PET-OMat-S+D3(BJ) (machine-learned potential) gives InBPSb in #160 (lattice parameters set to InBPAs values) a VRH shear modulus G of 40.62 GPa, a VRH-averaged elastic modulus E of 109.3 GPa, an elastic constant C11 of 181.9 GPa, an elastic constant C12 of 73.49 GPa, an elastic constant C13 of 79.92 GPa and an elastic constant C33 of 242.1 GPa.

MACE-MPA-0 (machine-learned potential) gives FeMg3S8 in R-3 a ΔH_f of -0.74 eV per atom.

GGA-PBEsol predicts that ZnCuO₂ in #156 (remark: doubtful) has a net spin moment of 0.04 μ_B/atom.

r²SCAN predicts that Ti₃HfO₈ in #6 has a computed smallest direct gap of 3.624 eV.

SevenNet-l3i5 (machine-learned potential) predicts that AlYLa₂O₆ in #6 has a ΔH_f of -3.28 eV per atom.

GGA-PBE gives TiHf₂SiO₈ in #119 a computed electronic band gap of 3.67 eV.

r²SCAN gives NbTaY₂O₈ in #71 a computed smallest direct gap of 2.858 eV.

GGA-PBEsol predicts that Ni₂Pt₃MnRu₂ in #65 has an atomic volume of 13.1 Å³/atom.

PBE+U gives Nb₂SnNiO₈ in #12 (-1% (001) biaxial strain) a conduction-band effective mass of 1.76 m₀.

vdW-DF-cx gives Mg3Cd2O5 in I4/mmm (-1.2% biaxial strain in the (100) plane) a conduction-band effective mass of 0.23 m₀.

PET-OMat-S (machine-learned potential) gives a sheet of Nb2S3Se a ΔH_f of -0.98 eV per atom.

GGA-PBE gives Ta₆CN₂ in #149 (uniaxial strain ε = +1.2% along [0001]) an average DOS within approximately ±0.2 eV of the Fermi level of 0.289 states/eV per atom.

GGA-PBE predicts that Fe6GaAs in P-6m2 (no spin) has an average DOS within approximately ±0.2 eV of the Fermi level of 2.489 states/eV per atom and a ΔE relative to the FM-initialized calculation of 316.6 meV per Fe atom.

MACE-MPA-0 (machine-learned potential) gives Y₃GeN₃O₂ in #42 an atomic volume of 13.1 Å³/atom.

In experiments on HfSi2 (Cmcm), the density is 8.03 g/cm³ (theoretical density). r²SCAN predicts that HfSi₂ in #191 has a density ρ of 8.041 g/cm^3, an average nearest-neighbor distance ⟨d_NN⟩ of 2.513 angstrom, an a-axis lattice constant of 4.021 angstrom, a cell length c of 3.462 angstrom and a shortest distance between hafnium and a neighbouring atom of 2.896 angstrom.

PET-OMAD-S (machine-learned potential) predicts that Pt₂PbS₂Te in #115 (remark: without LO-TO splitting) has an ω_max(Γ) of 443 cm^-1.

rev-vdW-DF2 gives ScGe2SbSe5 in P3m1 a ΔH_f of -0.65 eV per atom.

Experimentally, Pt (Fm-3m) has a volume of 15.08 Å³/atom (diffraction). TPSS gives Pt in Fm-3m an atomic volume of 15.3 Å³/atom.

GGA-PBEsol gives Nb3MoO8 in C222 a d_max from O to its first coordination shell of 2.171 angstrom.

GGA-PBE predicts that FeCaH₃ in #221 has a ΔH_f of -0.38 eV per atom.

GGA-PBE predicts that NiHfSi₂ in #31 (uniaxial strain ε = +1.5% along [100]) has a d_max from Ni to its first coordination shell of 2.593 angstrom and an average transverse strain of -0.557 %.

DFT-LDA predicts that CoMn in #187 has a minimum optical phonon frequency ω_min at the Γ point (imaginary modes negative) of 230.3 cm^-1.

AM05 gives ZnMgPI in #156 (+0.8% (0001) biaxial strain) a computed smallest direct gap of 1.024 eV.

GGA-PBEsol predicts that Sn₃HfO₈ in #21 has a conduction-band effective mass of 0.32 m₀.